DFT results

Crystal	Symmetry	System	Theory	Remark	Result	experiment
Zn2Pd3	Fmmm	-	PET-OMAD-S (machine-learned potential)	-	heat of formation -0.52 eV per atom	-
magnesium zinc oxide (MgZnO2)	P3m1, no. 156	at p = 10 GPa	DFT-PBE	-	theoretical band gap 1.67 eV	Mg0.5Zn0.5O (alloy): band gap = 4.5 eV (film, metastable solid solution)
PdNi6AuIn4 intermetallic	Pmm2, no. 25	-	DFT-r2SCAN	-	cell volume per atom 16.4 Å3/atom	-
diamond-cubic Ge	Fd-3m	-	GFN1-xTB (tight binding)	-	density of states within about 0.2 eV of the Fermi energy 0.022 states/eV per atom; Hill-averaged shear modulus GH 32.77 GPa; modulus of elasticity (Hill average) 84.94 GPa; C11 103.9 GPa; C12 52.23 GPa; C44 38.42 GPa	shear modulus = 53.82 GPa (298 K, quasi-isotropic), Young's modulus = 130 GPa, C11 = 129 GPa (diamond), C12 = 48.2 GPa (single crystal, 298 K, adiabatic), C44 = 67.3 GPa (single crystal, 298 K)
HfVCN	R3m, no. 160	-	DFT-PBEsol	without LO-TO splitting	ω_max(Γ) 684 cm⁻¹	-
strontium zirconium tin oxide (Sr2ZrSnO6)	I4/m, no. 87	-1.6% uniaxial deformation along [001]	rigid-ion Morse (force field)	-	cell volume per atom 13.6 Å3/atom	-
indium aluminum oxide (InAl3O6)	Cm, no. 8	-	TPSS	-	theoretical band gap 3.37 eV	-
mercury zinc sulfide (HgZnS2)	P3m1, no. 156	-	DFT-PBE	-	cell volume per atom 23.4 Å3/atom	-
NbW2Mo intermetallic	P4mm, no. 99	-	DFT-PBEsol	-	in-plane ρλ product 7.995 10⁻¹⁶ Ω m²; ρ0λ along c 8.138 10⁻¹⁶ Ω m²	-
WMoSe4	P-6m2	-1.2% biaxial strain in the (0001) plane	DFT-HSE06	-	theoretical band gap 1.26 eV	Mo0.5W0.5Se2 (monolayer, P63/mmc): optical gap = 1.57 eV (monolayer, 300 K, photoluminescence)
Pb2SnTiO6	P4/mmm	at 6 GPa	CHGNet 0.3.0 (machine-learned potential)	-	cell volume per atom 12.8 Å3/atom	-
lithium niobium sulfide (LiNbS2)	P-6m2, no. 187	-	DFT-PBEsol	-	lattice constant a 3.287 Å; cell length c 26.68 Å; ρ_calc 4.363 g/cm^3; average nearest-neighbor distance 2.464 Å; min. Nb–1NN distance 2.466 Å; longest Nb bond length in the first coordination shell 2.531 Å	-
NbSi5C6	P3m1, no. 156	(0001)-plane biaxial strain: -0.8%	PET-OMat-S (machine-learned potential)	-	cell volume per atom 11.0 Å3/atom	-
rhombohedral bismuth iron oxide	-	(0001)-plane biaxial strain: +1.2%	DFT-PBEsol	doubtful	electron effective mass 4.21 mₑ	-
B2CS	R3m, no. 160	at p = 4.5 GPa	DFT-PBEsol	-	directional harmonic mean hole mass ⟨1/mh*⟩⁻¹ 0.380 mₑ	-
BaSrTi2O6 (BST 50/50)	R3m, no. 160	(0001)-plane biaxial strain: -2%	rigid-ion Morse (force field)	doubtful	E(ε) − E(0) 12.39 meV atom⁻¹; mean in-plane stress (negative in compression) -8.266 GPa	-